Calculated properties

* InSbSe3 (Pnma): DD-RSH-CAM with spin-orbit coupling calculated bandgap 1.64 eV; vs lab value: band gap = 0.92 eV (optical measurement)
* monoclinic Hg2 Mg1 Te3 (Cc), start: r²SCAN: GW (G₀W₀@r2SCAN) calculated bandgap 1.21 eV